Computed values

With DFT (PBEsol), we obtain for rhombohedral Cd6ZnTe7 in R3m a bulk modulus K of 42 GPa.
With PET-OMat-S (machine-learned potential), we obtain for rhombohedral Al5PBi2Sb2 in R3m ((0001) plane strained biaxially by +1.6%, remaining dimensions unchanged) a lowest ω_opt(Γ) (< 0 if imaginary) of 29.91 cm⁻¹.
With hybrid DFT (HSE06), we obtain for wurtzite GaP a calculated E_g of 2.21 eV. As measured, GaP (wurtzite, P63mc) has a band gap of 2.13 eV (nanostructure, 4 K).
With DFT (r2SCAN), we obtain for Ca2Cu2PAs in P-6m2 (-0.8% uniaxial strain along [1-100]) a mean strain normal to the load axis of 0.202 %.
Calculations on rhombohedral LuInS2 in R3m with DFT (PBEsol) yield a lowest ω_opt(Γ) (< 0 if imaginary) of 40.64 cm⁻¹, a direction-averaged optical dielectric constant of 10.12 and a long-wavelength refractive index n_∞ averaged over polarisation directions of 3.181.
With r2SCAN+SOC, we obtain for orthorhombic Sb2Ga2PAs3 in Pmm2 a heat of formation of 0.10 eV per atom.
With DFT (PBEsol), we obtain for tetragonal FeCuC5N6O in I4mm (+2.4% biaxial strain parallel to (001)) a magnetic moment of 0.07 μ_B/atom.
With HSE12s, we obtain for orthorhombic InSb in Cmcm a V/N of 28.3 Å³/atom. Experimentally, InSb (F-43m) has a volume of 33.85 Å³/atom (diffraction).
With DFT (r2SCAN), we obtain for C15 NbCr2 (-1.2% uniaxial strain parallel to [110]) (remark: without LO-TO splitting) a highest phonon wavenumber at q = 0 (without LO–TO splitting) of 411 cm⁻¹.
Calculations on rock-salt SnAs (under 4 GPa pressure) with PBEsol+SOC yield an electronic density of states near the Fermi level (within about 0.2 eV) of 0.299 states/eV per atom and an average band velocity magnitude at E_F of 15.45 10⁵ m/s.
Calculations on Cd2Zr3O8 in C2/m (-2.4% uniaxial strain along [001], other dimensions held) with DFT (PBEsol) (remark: without LO-TO splitting) yield a highest phonon wavenumber at q = 0 (without LO–TO splitting) of 667 cm⁻¹.
Calculations on monoclinic ZrSnPtTe6 in Cm with r2SCAN+D3(BJ) yield a ρ_calc of 7.264 g/cm³, an average nearest-neighbor distance of 2.791 Å, a lattice parameter along the a axis of 20.23 Å, a b-axis lattice constant of 4.044 Å, a cell parameter along the c axis of 6.540 Å and a conventional-cell β of 90.00 °.
With optPBE-vdW, we obtain for CuGeAs2 in I-42d a V/N of 22.5 Å³/atom.
Calculations on tetragonal SrTiN2 in P4/nmm with DFT (r2SCAN) yield a heat of formation of -1.65 eV per atom.
With DFT (PBEsol), we obtain for monoclinic ZrTa5Al3C3 in Cm a bulk modulus K of 193 GPa.
With r2SCAN+D3(BJ)-ATM, we obtain for Ba2In2O5 in Ima2 (-1% biaxial strain in the (001) plane) a direction-averaged optical dielectric constant of 4.152 and a long-wavelength refractive index n_∞ averaged over polarisation directions of 2.038.
Calculations on monoclinic CuHg2InTe4 in Cm ((010) plane strained biaxially by +3.6%, remaining dimensions unchanged) with DFT (r2SCAN) yield an average nearest-neighbor distance of 2.773 Å, a minimum first-shell coordination distance d_min of Hg of 2.835 Å and a d_max from Hg to its first coordination shell of 2.969 Å.
With SCAN+rVV10, we obtain for cubic CaH2 in Fm-3m a heat of formation of -0.66 eV per atom. When CaH2 (Pnma) is measured, the formation enthalpy is -189 kJ/mol (298.15 K).
With DFT-LDA, we obtain for orthorhombic SrScPO in Pmc21 (remark: doubtful) an electron band mass of 0.88 m₀.
Calculations on TaNb3V4Al4 in Pmm2 (+1% biaxial strain in the (001) plane) with WC yield a calculated E_g of 0.00 eV.
Calculations on Cd4ZnSe2Te3 in Imm2 with r2SCAN0 yield a calculated lowest direct bandgap of 2.314 eV.
With DFT (PBEsol), we obtain for orthorhombic HfVGa in Imma a calculated E_g of 0.00 eV.
With DFT-LDA, we obtain for tetragonal LiBiOSe in P4/nmm a lowest ω_opt(Γ) (< 0 if imaginary) of 58.64 cm⁻¹.
Calculations on orthorhombic PbCd3Se2Te2 in Amm2 with PET-MAD-S 1.6 (machine-learned potential) yield a G_VRH of 12.95 GPa, a Young's modulus (Voigt–Reuss–Hill average) of 34.55 GPa, a Poisson's ratio ν_H in the Hill approximation of 0.334, a longitudinal acoustic velocity (polycrystalline average) of 2.921 km s⁻¹, a transverse sound velocity v_t of the polycrystalline aggregate of 1.459 km s⁻¹ and a Debye temperature (elastic) of 152.5 K.